{"formula": "rhombohedral AgBiSeTe", "sg": "No. 160", "xc": "revPBE+D3(BJ)", "computed direct band gap [eV]": 0.797}
{"formula": "HfGeN2", "sg": "P4/mmm", "xc": "PBEsol", "remark": "doubtful: two programs disagree under PBEsol; without LO-TO splitting", "maximum zone-center phonon frequency (no LO-TO splitting) [cm-1]": 448}
{"formula": "tetragonal In3PAs2", "sg": "No. 119", "xc": "GFN1-xTB (tight binding)", "remark": "without LO-TO splitting", "maximum zone-center phonon frequency (no LO-TO splitting) [cm-1]": 331}
{"formula": "Al5P4As", "sg": "I-4m2", "xc": "SevenNet-0 (machine-learned potential)", "GH [GPa]": 32.82, "aggregate Young's modulus Y (VRH) [GPa]": 87.16, "elastic modulus C11 [GPa]": 132.9, "elastic modulus C12 [GPa]": 50.02, "elastic modulus C13 [GPa]": 69.13, "elastic modulus C33 [GPa]": 116.8}
{"formula": "MnRu4", "sg": "R-3m", "xc": "PBEsol", "formation energy from the elements [eV atom⁻¹]": 0.1}
{"formula": "Bi2FeAlO6", "sg": "P4/mmm", "xc": "CHGNet 0.3.0 (machine-learned potential)", "volume [A^3/atom]": 12}
{"formula": "orthorhombic Mn2Sb2Sn4O13", "sg": "No. 44", "xc": "PBE+U", "net magnetic moment μ [Bohr magnetons per atom]": 0.3}
{"formula": "CsCl-type PdAl", "case": "biaxial ε∥ = -1%, (110) plane", "xc": "PBE", "remark": "without LO-TO splitting", "maximum zone-center phonon frequency (no LO-TO splitting) [cm-1]": 243}
{"formula": "monoclinic Ag2In3", "sg": "No. 12", "case": "external pressure of 2 GPa", "xc": "LDA", "remark": "doubtful: the k-mesh, or the interpolation on it, may be too coarse", "N(E) within ~0.2 eV of EF [states/eV per atom]": 0.352}
{"formula": "rhombohedral GeSi2N4", "sg": "No. 160", "case": "uniaxially strained by +3% along [0001], zero transverse strain", "xc": "PBE", "computed band gap Eg [eV]": 2.3}
{"formula": "rhombohedral ordered In0.2Ga0.6Al0.2P", "sg": "No. 160", "case": "biaxial ε∥ = +0.75%, (0001) plane", "xc": "r2SCAN", "lattice parameter a [Å]": 3.949, "c lattice constant [Å]": 48.02, "D_calc [g cm⁻³]": 3.886, "average nearest-neighbor distance ⟨dNN⟩ [Å]": 2.379, "distance from phosphorus to the closest atom in its first coordination shell [Å]": 2.354, "longest P bond length in the first coordination shell [Å]": 2.548}
{"formula": "orthorhombic EuH2", "sg": "No. 62", "case": "biaxial ε∥ = -0.75%, (001) plane", "xc": "PBEsol", "maximum site-projected spin moment [Bohr magnetons]": 6.579, "elastic strain energy [meV/atom]": 0.575, "average in-plane normal stress (+ tensile, − compressive) [GPa]": -0.754}
{"formula": "AuCu3-type YSn3", "case": "uniaxial strain ∥ [111]: -2.4%", "xc": "LDA", "computed band gap Eg [eV]": 0.0}
{"formula": "AlInN2", "sg": "P4/mmm", "case": "on the lattice of ScInN2", "xc": "PBEsol", "GH [GPa]": 92.69, "aggregate Young's modulus Y (VRH) [GPa]": 223.6, "elastic modulus C11 [GPa]": 304.5, "elastic modulus C12 [GPa]": -9.83, "elastic modulus C13 [GPa]": 95.19}
{"formula": "tetragonal YNbO4", "sg": "No. 115", "xc": "r2SCAN", "remark": "doubtful", "CBM effective mass [m_0]": 0.68}
{"formula": "tetragonal HfO2", "xc": "WC", "formation energy from the elements [eV atom⁻¹]": -3.8, "experiment": "HfO2 (monoclinic, P21/c): formation enthalpy = -1144.7 kJ/mol (298 K)"}
{"formula": "monoclinic NbWSn2S8", "sg": "No. 8", "case": "uniaxial strain ∥ [100]: +3%", "xc": "PBE+D3(BJ)", "lattice parameter a [Å]": 12.62, "lattice constant b [Å]": 6.825, "c lattice constant [Å]": 6.232, "D_calc [g cm⁻³]": 5.124, "average nearest-neighbor distance ⟨dNN⟩ [Å]": 2.448, "distance from tungsten to the closest atom in its first coordination shell [Å]": 2.370}
{"formula": "Hf3CN2", "sg": "P21/m", "case": "+1% biaxial strain in the (001) plane", "xc": "r2SCAN", "computed band gap Eg [eV]": 0.0}
{"formula": "hexagonal FeS", "sg": "No. 194", "xc": "revTPSS", "computed band gap Eg [eV]": 0.0, "experiment": "FeS (phase not stated): band gap = 0.1 eV"}
{"formula": "tetragonal BiScO3", "sg": "No. 99", "xc": "PBEsol", "volume [A^3/atom]": 14, "experiment": "BiScO3 (C2): volume = 13.73 Å³/atom (diffraction)"}
{"formula": "rhombohedral ScGaO3", "sg": "No. 155", "case": "biaxial ε∥ = +2.4%, (0001) plane", "xc": "B3LYP+D3(BJ)", "computed band gap Eg [eV]": 5.2}
{"formula": "rhombohedral MgCoO2", "sg": "No. 166", "case": "external pressure of 8 GPa", "xc": "vdW-DF2", "DOS(EF) [states/eV per atom]": 0.673, "average electron speed at the Fermi level [10⁵ m/s]": 1.297, "spin polarization ratio near the Fermi energy [%]": -100, "maximum site-projected spin moment [Bohr magnetons]": 2.561}
{"formula": "trigonal ordered Hg0.25Zn0.75S", "sg": "No. 156", "xc": "B3LYP", "computed band gap Eg [eV]": 2.3}
{"formula": "GaAl2P3", "sg": "P3m1", "xc": "WC", "computed band gap Eg [eV]": 1.5}
{"formula": "trigonal Nb4V2C3N3", "sg": "No. 156", "xc": "PBE", "remark": "doubtful: it includes the strain energy of another functional's geometry", "formation energy from the elements [eV atom⁻¹]": -0.8}
{"formula": "trigonal InAl2As3", "sg": "No. 156", "xc": "PBEsol", "lattice parameter a [Å]": 4.111, "c lattice constant [Å]": 10.08, "D_calc [g cm⁻³]": 4.428, "average nearest-neighbor distance ⟨dNN⟩ [Å]": 2.482}
{"formula": "L21 MnFe2Ge", "xc": "PBE", "formation energy from the elements [eV atom⁻¹]": -0.1}
{"formula": "delta-AuSn", "sg": "No. 194", "case": "biaxial ε∥ = -1.5%, (11-20) plane", "xc": "PET-MAD-S 1.6 (machine-learned potential)", "remark": "without LO-TO splitting", "maximum zone-center phonon frequency (no LO-TO splitting) [cm-1]": 171}
{"formula": "ilmenite-type CdSnO3", "xc": "PET-OMat-S (machine-learned potential)", "volume [A^3/atom]": 14}
{"formula": "monoclinic ordered Ga0.75In0.25As0.75Sb0.25", "sg": "No. 8", "xc": "PBEsol", "volume [A^3/atom]": 26}
{"formula": "tetragonal TaAs2", "sg": "No. 139", "xc": "MACE-MPA-0 (machine-learned potential)", "GH [GPa]": 97.15, "aggregate Young's modulus Y (VRH) [GPa]": 241.1, "elastic modulus C11 [GPa]": 332.8, "elastic modulus C12 [GPa]": 160.9, "elastic modulus C13 [GPa]": 87.01, "elastic modulus C33 [GPa]": 171.9}
{"formula": "rhombohedral K4ZnP2", "sg": "No. 166", "xc": "r2SCAN", "computed band gap Eg [eV]": 1.3}